OFR2 gives intermetallic LaNiZnAl [R3m, No. 160] a D(E) averaged from about 0.2 eV below to about 0.2 eV above E_F of 0.815 states/eV per atom and a mean magnitude of the group velocity on the Fermi surface of 3.015 10⁵ m/s.
SG4 predicts that Sn4O2F2IBr [Cmm2, No. 35] has a ⟨ε_∞⟩ of 6.059 and a n_avg (long-wavelength limit, mean over directions) of 2.462.
CHGNet 0.3.0 (machine-learned potential) predicts that intermetallic TiFe2Co2Au [Imm2, No. 44] (under biaxial strain of +2% in the (001) plane) has a cell volume per atom of 13 Å3/atom.
HSE06 predicts that BaCu4As2 (barium copper arsenide) [Cmmm, No. 65] has a theoretical bandgap of 0.0 eV.
HSE06 gives Rb2ZnF6 (rubidium zinc fluoride) [Fm-3m, No. 225] (in the unit cell of Rb2HgF6) (remark: doubtful: a missing or small moment may come from starting with too little spin, or none) a D(E) averaged from about 0.2 eV below to about 0.2 eV above E_F of 1.056 states/eV per atom.
r²SCAN gives BeZnCd2S2Se2 [Pm] an electron effective mass of 0.18 m₀.
r²SCAN0 gives 2H delafossite silver aluminium oxide a theoretical direct band gap of 5.232 eV.
HSE06 gives β1-AlCu3 [Fm-3m, No. 225] (under uniaxial strain of +2% in the [001] direction) a minimum optical phonon frequency ω_min at the Γ point (imaginary modes negative) of 150.9 cm^-1.
r²SCAN gives RbC (rubidium carbide) [P-62m, No. 189] a lattice parameter a of 8.124 Å, a unit-cell edge length c of 5.756 Å, a mass per unit volume of 2.952 g/cm3 and an avg. NN distance r_NN of 2.234 Å.
PBEsol predicts that CsCl-type AlPt has a D(E) averaged from about 0.2 eV below to about 0.2 eV above E_F of 0.329 states/eV per atom and a mean magnitude of the group velocity on the Fermi surface of 10.23 10⁵ m/s.
optB88-vdW predicts that MgHgZnSe3 [Pmm2] (remark: doubtful: it includes the strain energy of another functional's geometry) has a formation energy per atom of -0.7 eV per atom.
PBEsol gives InSnSb (indium tin antimonide) [F-43m, No. 216] (in the unit cell of InSnBi) (remark: doubtful; without LO-TO splitting) a highest phonon wavenumber at q = 0 (without LO–TO splitting) of 82 cm^-1.
HSE06 gives MnP-type nickel monosilicide (under uniaxial strain of -1% in the [001] direction) a cell volume per atom of 12 Å3/atom. When unstrained NiSi (Pnma) is measured, the volume is 12.09 Å³/atom (diffraction).
PET-OMAD-S (machine-learned potential) predicts that intermetallic WPt2Cu [P4/mmm, No. 123] (under biaxial strain of +1.5% in the (100) plane) has a minimum optical phonon frequency ω_min at the Γ point (imaginary modes negative) of 92.57 cm^-1.
GFN1-xTB (tight binding) predicts that Ti6O (titanium oxide) [P-31m, No. 162] (under biaxial strain of -1% in the (11-20) plane) has a strain energy per atom of 1.542 meV/atom and a direction-averaged in-plane stress σ_ip (positive for tension) of -2.451 GPa.
LDA (VWN) predicts that intermetallic V2Pt3Ir3 [P-6m2, No. 187] has a D(E) averaged from about 0.2 eV below to about 0.2 eV above E_F of 0.817 states/eV per atom.